Task: estimate the r²SCAN result for CaCd2Cs2S4 in C2/m ([100] axis strained uniaxially by +2.4%).
Answer: mean atomic volume 29.7 Å3/atom

Q: What does MACE-MPA-0+D3(BJ) (machine-learned potential) give for LiTiNO in Pmmn?
A: The mean atomic volume is 9.1 Å3/atom.

Q: What does PET-OMat-S (machine-learned potential) give for B4MoSi in Immm?
A: The mean atomic volume is 8.7 Å3/atom.

Task: estimate the GGA-PBEsol result for Cl6Rb2S in Fm-3m ([111] axis strained uniaxially by +1%).
Answer: mean atomic volume 26.6 Å3/atom

Q: What does MS-PBEl give for Ag2In2SSeTe2 in P1?
A: The mean atomic volume is 30.2 Å3/atom.

Task: estimate the r²SCAN+D3(BJ) result for F in C2/m (remark: doubtful).
Answer: mean atomic volume 14.2 Å3/atom

Task: estimate the HSE result for Cd3Se4Zn in R3m.
Answer: mean atomic volume 27.5 Å3/atom

Task: estimate the r²SCAN+SOC result for Al2CuMo5 in P-4m2.
Answer: mean atomic volume 14.9 Å3/atom

Q: What does MACE-MPA-0 (machine-learned potential) give for Ag6Si in C2/m?
A: The mean atomic volume is 17.4 Å3/atom.

Task: estimate the GGA-PBEsol result for HIN2Sr4 in R-3m.
Answer: mean atomic volume 22.6 Å3/atom

Q: What does PBEsol+D3 give for AgIn2NaSe3Te in P1?
A: The mean atomic volume is 28.2 Å3/atom.

Q: What does MACE-MPA-0 (machine-learned potential) give for GeO4Rh in Cmmm ([010] axis strained uniaxially by -1%)?
A: The mean atomic volume is 10.3 Å3/atom.

Q: What does BEEF-vdW give for Ti2BiAs3 in Fmm2?
A: The mean atomic volume is 19.2 Å3/atom.

Task: estimate the SCAN result for AlHS in P-6m2.
Answer: mean atomic volume 10.9 Å3/atom

Q: What does TM give for Co2FeZn in Fm-3m?
A: The mean atomic volume is 11.1 Å3/atom.

Task: estimate the r²SCAN result for CdMgSTe in P3m1.
Answer: mean atomic volume 29.1 Å3/atom

Task: estimate the MACE-MPA-0 (machine-learned potential) result for LaGa2Sb in P4/mmm.
Answer: mean atomic volume 24.7 Å3/atom

Q: What does LDA give for As2HgSn in I-42d?
A: The mean atomic volume is 27.3 Å3/atom.

Task: estimate the HSE result for ScSiZr2 in I-4m2.
Answer: mean atomic volume 20.1 Å3/atom

Q: What does SevenNet-0 (machine-learned potential) give for Ni2PdO4 in Cmmm (remark: not the ground state)?
A: The mean atomic volume is 11.0 Å3/atom.

Q: What does PET-OMat-S+D3(BJ) (machine-learned potential) give for S2Se2Te3Zn7 in R3m?
A: The mean atomic volume is 24.0 Å3/atom.

Task: estimate the GGA-PBEsol result for AsGa in P4_2/mnm (biaxial ε∥ = +2.4%, (001) plane).
Answer: mean atomic volume 25.2 Å3/atom
Experiment gives unstrained AsGa (F-43m) a volume of 22.59 Å³/atom (diffraction).

Q: What does GGA-PBEsol give for AgLi5O8Sb2 in P-4?
A: The mean atomic volume is 11.8 Å3/atom.

Task: estimate the HSE result for InZn2 in C2/m.
Answer: mean atomic volume 19.0 Å3/atom